First-principles data

| compound | symmetry | system | theory | remark | result | expt. |
|---|---|---|---|---|---|---|
| CrCuSeTe | P3m1 | - | DFT (PBE) | - | net magnetic moment 0.76 μB per atom | - |
| CaTaNb2O6 | Amm2 | - | SevenNet-l3i5 (machine-learned potential) | - | formation energy -2.23 eV per atom | - |
| Y3Al2GaO9 | P-3m1 | - | DFT (PBE) | - | hole mass (harmonic mean over directions) 0.762 m_e | - |
| SiCO₄ | P2 | (010)-plane biaxial strain: -2.4% | DFT (PBEsol) | - | energy relative to the unstrained cell 9.704 meV/atom; mean in-plane stress, positive in tension -6.823 GPa | - |
| BaSc₂ZrO₆ | R32 | - | DFT (PBE) | - | theoretical band gap 3.04 eV | - |
| CaSrMn₂O₆ | P4/mmm | - | LAK | not the ground state | net magnetic moment 0.62 μB per atom | - |
| LuH2Cl | P6/mmm | - | DFT (PBE) | - | shear modulus (Hill average) 29.22 GPa; Young's modulus (Hill average) 75.65 GPa; elastic constant C11 125.0 GPa; elastic constant C12 34.71 GPa; elastic constant C13 0.61 GPa; elastic constant C33 241.3 GPa | - |
| hexagonal GeSb4Te7 | P-3m1 | -1% biaxial strain in the (0001) plane | DFT-LDA | doubtful: the gap is so narrow that the bands may be crossed or inverted | theoretical band gap 0.14 eV | GeSb4Te7 (amorphous): optical gap = 0.5 eV (film, optical transmission) |
| wurtzite aluminum arsenide | P6₃mc | - | DFT-LDA | - | static dielectric constant 11.4 | AlAs (zincblende, F-43m): static permittivity = 10.06 |
| MoAsF | R3m | uniaxial strain ∥ [1-100]: +2.25%, transverse dimensions constant | rVV10 | doubtful | mean electron effective mass 1.16 electron masses | - |
| SbGa3P4 | R3m | - | SevenNet-0 (machine-learned potential) | - | formation energy -0.25 eV per atom | - |
| Au6SnSb | Pmm2 | - | DFT (PBE) | doubtful | mean distance to the nearest neighbour 2.907 Å; lattice constant a 4.643 Å; lattice constant b 5.952 Å; lattice constant c 5.869 Å | - |
| A15 Ta₃Si | Pm-3n | - | SCAN | - | density of states within about 0.2 eV of the Fermi level 1.073 states/eV per atom | - |
| WMo₃N₄ | P-3m1 | (0001)-plane biaxial strain: +4.5% | DFT (PBE) | - | lattice constant a 2.984 Å; lattice constant c 11.18 Å; density 10.17 g/cm³; mean distance to the nearest neighbour 2.204 Å; shortest distance from W to its first shell of neighbours 2.236 Å; longest distance from W to its first shell of neighbours 2.236 Å | - |
| B27 titanium monosilicide | - | - | DFT (PBEsol) | - | lattice constant a 6.455 Å; lattice constant b 3.621 Å; lattice constant c 4.963 Å; density 4.349 g/cm³; mean distance to the nearest neighbour 2.467 Å; shortest distance from Si to its first shell of neighbours 2.391 Å | a = 6.55, b = 3.64, c = 4.99 Å (published cell of synthetic TiSi, on the paper's own axes), density = 4.21 g/cm³ (X-ray) |
| LuSc₂N₃ | Immm | - | WC | - | theoretical band gap 0.00 eV | - |
| WS₂ (tungsten disulfide) | - | nanosheet | rev-vdW-DF2 | - | ionization potential 5.89 eV | - |
| GdCuSn | P6₃mc | uniaxially strained by -1% along [1-100] | DFT (PBE) | - | volume 22.2 Å³ per atom | - |
| Ba₂BiNbO₆ | Amm2 | - | r2SCAN+rVV10 | - | hole mass (harmonic mean over directions) 0.274 m_e | - |
| CrTaC₂ | P4/mmm | - | DFT (PBE) | - | net magnetic moment 0.56 μB per atom | - |
| Ga₃AlN₄ | Cm | - | DFT (PBEsol) | - | lattice constant a 11.65 Å; lattice constant b 3.165 Å; lattice constant c 5.478 Å; density 5.441 g/cm³; mean distance to the nearest neighbour 1.920 Å; β of the conventional cell 118.0 ° | - |
| NaCuS | P4/nmm | - | PET-MAD-S 1.6 (machine-learned potential) | - | lowest optical phonon at the zone centre (negative if imaginary) 93.26 cm⁻¹ | - |
| TiSnS4 | - | sheet | DFT (PBEsol) | - | density of states within about 0.2 eV of the Fermi level 0.134 states/eV per atom | - |
| Mn₂Fe₂PdNi₃ | Pmmm | - | DFT (PBEsol) | - | density of states within about 0.2 eV of the Fermi level 1.109 states/eV per atom; spin polarisation near the Fermi level -43.92 %; largest spin moment on one atom 3.208 μB | - |
| MgSnO₂ | P4mm | - | PBE+D3(BJ) | - | volume 17.1 Å³ per atom | - |
| Sn₃As₄ | P6₃/m | - | DFT (PBE) | - | density 4.623 g/cm³; mean distance to the nearest neighbour 2.677 Å; lattice constant a 11.21 Å; lattice constant c 4.332 Å; mean distance from the As site to its 3 nearest neighbours 2.690 Å | - |
| gray selenium | - | - | PET-OMat-S (machine-learned potential) | - | elastic constant C44 10.84 GPa; Poisson's ratio (Hill average) 0.194; longitudinal speed of sound in a polycrystal 1.934 km/s; transverse speed of sound in a polycrystal 1.192 km/s; elastic Debye temperature 126.2 K | C44 = 14.9 GPa (hexagonal, single crystal, 300 K), Poisson's ratio = 0.27 (trigonal, isotropic value calculated from elastic data), longitudinal speed of sound = 3350 m/s (293 K), Debye temperature = 150 K (hexagonal, determined at low temperature); Se (amorphous): transverse speed of sound = 0.96 km/s (290 K) |
| SnGeSi₂O₈ | Pmmm | - | DFT (PBEsol) | - | density 5.555 g/cm³; mean distance to the nearest neighbour 1.831 Å | - |
| AlB2-type zirconium diboride | - | - | optB88-vdW | doubtful: it includes the strain energy of another functional's geometry | formation energy -1.08 eV per atom | formation enthalpy = -308.78 kJ/mol |
| WMo2VSe8 | P-6m2 | - | DFT-LDA | - | density of states within about 0.4 eV of the Fermi level 0.212 states/eV per atom; spin polarisation near the Fermi level -8.68 %; largest spin moment on one atom 0.503 μB | - |
| Li₂ZnTiH₈ | P-1 | - | DFT (PBEsol) | - | volume 8.2 Å³ per atom | - |
| Ni₃Fe | R-3m | uniaxially strained by -2% along [11-20] | DFT (PBEsol) | - | net magnetic moment 1.05 μB per atom | unstrained Ni3Fe (Pm-3m): saturation moment per atom = 1.183 μB (magnetic induction) |